Simulation summary

* SnC (P4_2/mnm), uniaxial strain ε = +0.5% along [001]: r2SCAN+D3(BJ)-ATM lowest optical phonon at the zone centre (negative if imaginary) 47.79 cm⁻¹
* Na5BiF8 (C2/m): DFT (PBEsol) (remark: doubtful: it relaxed to a cell whose proportions differ from the given one's by over 8%) formation energy -2.60 eV per atom
* SiC (I2_12_12_1), biaxially strained by +0.5% in the (001) plane: DFT (r2SCAN) (remark: without LO-TO splitting) highest zone-center phonon frequency 833 cm⁻¹ [observed: unstrained SiC (3-layer polytype, F-43m): highest zone-centre phonon 795 cm⁻¹ (Raman)]
* Ga3AlN2P2 (Amm2): hybrid DFT (HSE06) hole mass (harmonic mean over directions) 0.292 m_e
* NbWSe2Te2 (P3m1): rVV10 bulk modulus 44 GPa
* Mg2CdZnTe4 (P-4m2), at a pressure of 3 GPa: SevenNet-0 (machine-learned potential) volume 31.3 Å³ per atom
* Sr2K2NiO2Se2 (I4/mmm): AM05 net magnetic moment 0.11 μB per atom
* Zr4InSiC2 (P-6m2): DFT (PBEsol) (remark: without LO-TO splitting) highest zone-center phonon frequency 573 cm⁻¹
* CdN2F2 (C2/m): PBE0 calculated band gap 7.16 eV
* AuIn3As2Te2 (P-4m2), shear strain of +6.75% between the [110] and [001] directions: DFT (PBEsol) energy relative to the unstrained cell 11.28 meV/atom, shear stress 1.732 GPa
* Au4Si (I-42m), uniaxial strain ε = -1.5% along [110]: r2SCAN+D3(BJ) density of states within about 0.2 eV of the Fermi level 0.109 states/eV per atom, energy relative to the unstrained cell 0.260 meV/atom, uniaxial stress, positive in tension -0.513 GPa
* C2FNO (P-1): r2SCAN+D3(BJ)-ATM (remark: doubtful) hole mass (harmonic mean over directions) 7.434 m_e